Computed values

tetragonal TaNbWAl (space group #123), 2/2 superlattice | PET-MAD-S 1.6 (machine-learned potential) | energy of formation: -0.1 eV/atom
Ta2WFe (space group P4/mmm) | RPA@PBEsol (remark: doubtful: it includes the strain energy of another functional's geometry) | energy of formation: -0.1 eV/atom
hexagonal Zr₂CuAs₂ (space group #194) | PET-MAD-S 1.6 (machine-learned potential) | energy of formation: -1.0 eV/atom
monoclinic Mn₃Fe₃Co₂ (space group #11), 2/2 superlattice | DFT-PBEsol | density: 9.374 g/cm³ | mean distance to the nearest neighbour: 2.380 Å | lattice constant a: 4.222 Å | lattice constant b: 4.881 Å | lattice constant c: 7.739 Å | β of the conventional cell: 90.03 °
cubic Zr₆CdIn (space group #210), 2/2 superlattice | v2-sregTM (remark: doubtful: the average over energy may be far from the value at the Fermi level itself, and can even change the other way) | density of states within about 0.4 eV of the Fermi level: 1.008 states/eV per atom
LaYMnRh2 (space group Pmmm), 1 + 1 superlattice | PET-OMat-S (machine-learned potential) | bulk modulus: 82 GPa
hexagonal ScSb (space group #194) | WC | density of states within about 0.4 eV of the Fermi level: 0.262 states/eV per atom
trigonal Ni₂Cu (space group #164) | OFR2 | density of states within about 0.4 eV of the Fermi level: 1.166 states/eV per atom | spin polarisation near the Fermi level: -52.52 % | largest spin moment on one atom: 0.495 μB
lautite (CuAsS) (space group #62) | MACE-MPA-0 (machine-learned potential) | volume: 20 Å³/atom; vs experiment: volume = 19.37 Å³/atom (diffraction)
trigonal Mg₂Ag₃Hg (space group #164) | OFR2 (remark: doubtful: it includes the strain energy of another functional's geometry) | energy of formation: -0.1 eV/atom
tetragonal ordered NaSr₀.₅Ca₀.₅Sb (space group #115), 3/3 superlattice | DFT-r2SCAN (remark: doubtful) | mean electron mass: 0.61 m_e
gamma-MoC (space group P-6m2) | rSCAN | density of states within about 0.4 eV of the Fermi level: 0.217 states/eV per atom